{"compound": "tetragonal K3CrO8", "space_group": "I-42m", "method": "AM05", "ΔHf [eV per atom]": -1.1}
{"compound": "PtNiCu3Al5", "space_group": "P4mm", "method": "MACE-MPA-0 (machine-learned potential)", "ΔHf [eV per atom]": -0.4}
{"compound": "trigonal ordered In1.5Al1.5NAs2", "space_group": "P3m1", "method": "MACE-MPA-0 (machine-learned potential)", "ΔHf [eV per atom]": -0.2}
{"compound": "tetragonal ordered MgZr0.5Ti0.5Pt2Bi2", "space_group": "I-4", "method": "WC", "remark": "doubtful: it includes the strain energy of another functional's geometry", "ΔHf [eV per atom]": -0.6}
{"compound": "USn", "space_group": "Pm-3m", "method": "MACE-MPA-0 (machine-learned potential)", "ΔHf [eV per atom]": 0.1}
{"compound": "rhombohedral Ta2Ru5", "space_group": "R-3m", "method": "GAM", "remark": "doubtful: it includes the strain energy of another functional's geometry", "ΔHf [eV per atom]": 0.1}
{"compound": "orthorhombic TaNi2Pd", "space_group": "Pmmn", "method": "r2SCAN", "ΔHf [eV per atom]": -0.3}
{"compound": "hexagonal RaIrNiSe6", "space_group": "P-6m2", "method": "r2SCAN", "remark": "doubtful: the cell's symmetry or starting geometry may have kept it from a lower structure", "ΔHf [eV per atom]": -0.5}
{"compound": "rhombohedral RaSnCl6", "space_group": "R-3", "method": "PET-MAD-S 1.6 (machine-learned potential)", "ΔHf [eV per atom]": -1.8}
{"compound": "monoclinic TaZrCoSi2", "space_group": "C2/m", "method": "r2SCAN", "ΔHf [eV per atom]": -0.8}
{"compound": "monoclinic RhSnTe", "space_group": "P21/c", "method": "r²SCAN+rVV10", "remark": "doubtful: it includes the strain energy of another functional's geometry", "ΔHf [eV per atom]": -0.5}
{"compound": "monoclinic MoOF4", "space_group": "C2/c", "method": "r2SCAN", "remark": "doubtful: it includes the strain energy of another functional's geometry", "ΔHf [eV per atom]": -2.6, "observed": "MoOF4 (P21/c): formation enthalpy = -1380 kJ/mol (alkaline hydrolysis calorimetry)"}
{"compound": "Co4AgNi", "space_group": "P-6m2", "method": "r2SCAN", "ΔHf [eV per atom]": 0.2}
{"compound": "orthorhombic ordered Mg0.6Zn0.4S0.4Te0.6", "space_group": "Imm2", "method": "r2SCAN", "ΔHf [eV per atom]": -1.0}
{"compound": "rhombohedral ZnAl4P4S", "space_group": "R3m", "method": "rev-vdW-DF2", "remark": "doubtful: it includes the strain energy of another functional's geometry", "ΔHf [eV per atom]": -0.7}
{"compound": "cubic ScAgNiGa", "space_group": "F-43m", "method": "PET-OMat-S (machine-learned potential)", "ΔHf [eV per atom]": -0.4}